tin monosulfide in Pnma, no. 62, (010) biaxial strain, ε_∥ = -2.4%, ε_⊥ = 0 / GGA-PBEsol (remark: doubtful) / mean electronic relative permittivity: 23.25 / long-wavelength refractive index (mean over directions): 4.822; vs measured: SnS (Pnma): refractive index = 3.6 (single crystal, doped, infrared reflectivity); unstrained SnS (Pnma): electronic permittivity = 14 (single crystal, along c, 300 K, oscillator fit to polarised far-infrared reflectivity)
magnesium indium selenide in I-42d, no. 122 / PBE+D3(BJ) (remark: doubtful) / mean electronic relative permittivity: 8.212 / long-wavelength refractive index (mean over directions): 2.866
lithium hydroxide in P4/nmm, no. 129, uniaxial strain ∥ [100]: +1.5%, transverse dimensions constant / DFT-LDA / mean electronic relative permittivity: 2.415 / long-wavelength refractive index (mean over directions): 1.554; vs measured: unstrained LiOH (P4/nmm): refractive index = 1.464
Mg2PBr in P-6m2, no. 187 / GGA-PBEsol (remark: doubtful) / mean electronic relative permittivity: 6.066 / long-wavelength refractive index (mean over directions): 2.463
zinc blende cadmium sulfide, +1% isotropic strain within the (001) plane / PBE+D4 (remark: doubtful) / mean electronic relative permittivity: 6.268 / long-wavelength refractive index (mean over directions): 2.504; vs measured: unstrained CdS (hawleyite, F-43m): refractive index = 2.5 (at 589 nm); unstrained CdS (zincblende, F-43m): electronic permittivity = 5.27
calcium fluoride in Fm-3m, no. 225 / GGA-PBEsol / mean electronic relative permittivity: 2.281 / long-wavelength refractive index (mean over directions): 1.510 / birefringence (extraordinary less ordinary index): 0.000; vs measured: electronic permittivity = 2.05 (fluorite, 300 K, FT-IR reflectivity and transmittance with Lorentz fit), refractive index = 1.41 (fluorite, infrared window); CaF2 (Fm-3m): size of the birefringence = 0.0025 (evaporated film, from columnar microstructure, optic axis normal to film)
α-PbF2 in Pnma / GGA-PBEsol / mean electronic relative permittivity: 3.705 / long-wavelength refractive index (mean over directions): 1.925; vs measured: refractive index = 1.847 (at 589 nm, cation coordination 9, mean if anisotropic); PbF2 (phase not stated): electronic permittivity = 3.08
GaAl2As3 in I-4m2, -1% biaxial strain in the (001) plane / GGA-PBE (remark: doubtful) / mean electronic relative permittivity: 10.96
MgZnO2 in P-4m2, +1.5% biaxial strain in the (001) plane, other dimensions held / PBE+U+D3(BJ) / mean electronic relative permittivity: 3.759
Ta2S5 in Pbam, no. 55 / GGA-PBEsol (remark: doubtful) / mean electronic relative permittivity: 13.42 / long-wavelength refractive index (mean over directions): 3.664
HfSn2GeO8 in Pmmm, no. 47 / GGA-PBEsol (remark: doubtful) / mean electronic relative permittivity: 4.695 / long-wavelength refractive index (mean over directions): 2.167
ScGaN2 in R-3m, on the lattice of ScInN2 / GGA-PBEsol / mean electronic relative permittivity: 10.13
rock salt sodium chloride / PBE+D3(BJ) / mean electronic relative permittivity: 2.535 / long-wavelength refractive index (mean over directions): 1.592 / birefringence (extraordinary less ordinary index): 0.000; vs measured: electronic permittivity = 2.25 (NaCl structure, square of refractive index), refractive index = 1.52 (IR window material)
K2Ca2AsBi in P4mm, no. 99 / GGA-PBE (remark: doubtful) / mean electronic relative permittivity: 6.710 / long-wavelength refractive index (mean over directions): 2.590
GaS in P-6m2, +3% biaxial strain in the (0001) plane / PBE+D3(BJ) (remark: doubtful) / mean electronic relative permittivity: 6.763 / long-wavelength refractive index (mean over directions): 2.601; vs measured: GaS (P63/mmc): electronic permittivity = 7.2 (in the basal plane, at 295 K, by far-infrared transmission, on a single crystal); unstrained GaS (P63/mmc): refractive index = 2.715 (at 633 nm)
ScInAl2N4 in P3m1, no. 156, under an applied pressure of 4.5 GPa / GGA-PBE / mean electronic relative permittivity: 5.814 / long-wavelength refractive index (mean over directions): 2.411